Formula  Space group  Case  Theory  Formation energy from the elements [eV per atom]  experiment
NaNb$_3$Se$_6$  P$\bar{6}$2m, hexagonal  -  r2SCAN+rVV10  -1.08  -
BaGeO2  Cc  -  DFT (r2SCAN)  -2.14  -
Al(OH)$_3$  Cc, monoclinic  -  r2SCAN+D4  -1.89  Al(OH)3 (gibbsite, P21/c): formation enthalpy = -1281.4 kJ/mol (298 K)
perite PbBiO$_2$Cl  -  -  r2SCAN+rVV10  -1.49  -
Ba$_2$Zr$_3$Ti$_2$O$_9$  P4/mmm, tetragonal  -  DFT (r2SCAN)  -3.21  -
Ba$_3$InTe$_4$I  I4/mcm, tetragonal  -  DFT (r2SCAN)  -1.63  -
BaAuBO3  P21/m  -  DFT (r2SCAN)  -2.27  -
V$_3$N$_2$  R$\bar{3}$, rhombohedral  -  DFT (PBE)  -0.94  -
K$_3$LuCl$_6$  P$\bar{3}$1c, trigonal  -  DFT (PBE)  -2.16  -
TiB$_4$O$_8$  I4$_1$/a, tetragonal  -  hybrid DFT (HSE06)  -2.60  -
Na$_2$CuPdCl$_6$  P2$_1$/m, monoclinic  -  r2SCAN+rVV10  -1.28  -
VReBr$_6$  P$\bar{3}$1m, trigonal  -  r2SCAN+U  -0.76  -
RhPdIn$_2$  P4/mmm, tetragonal  -  DFT (r2SCAN)  -0.53  -
Na2Ni3Se4  Fddd  -  r2SCAN+rVV10  -0.61  -
HfNi$_4$Ga$_3$  P4/mmm, tetragonal  -  DFT (r2SCAN)  -0.43  -
TiBeP  Pnma, orthorhombic  -  DFT (r2SCAN)  -0.72  -
Ni$_2$TeO$_6$  P312, trigonal  -  r2SCAN+U  -1.04  -
Mn$_2$Hg$_{15}$O$_3$  C2/m, monoclinic  -  DFT (r2SCAN)  -0.47  -
La2MgNiO6  C2/m  -  r2SCAN+U  -2.83  -
FeWO$_4$  Pc, monoclinic  -  r2SCAN+U  -1.98  FeWO4 (P2/c): formation enthalpy = -1155 kJ/mol (powder, 298.15 K)
ZnCrO$_4$  I4$_1$/amd, tetragonal  -  DFT (r2SCAN)  -1.68  -
FeRuF$_6$  P$\bar{1}$, triclinic  -  PBE+U  -2.29  -
TlNi2Se2  I4/mmm  no spin  DFT (r2SCAN)  -0.30  -
CrSi2-type TaGe$_2$  -  -  DFT (PBE)  -0.22  -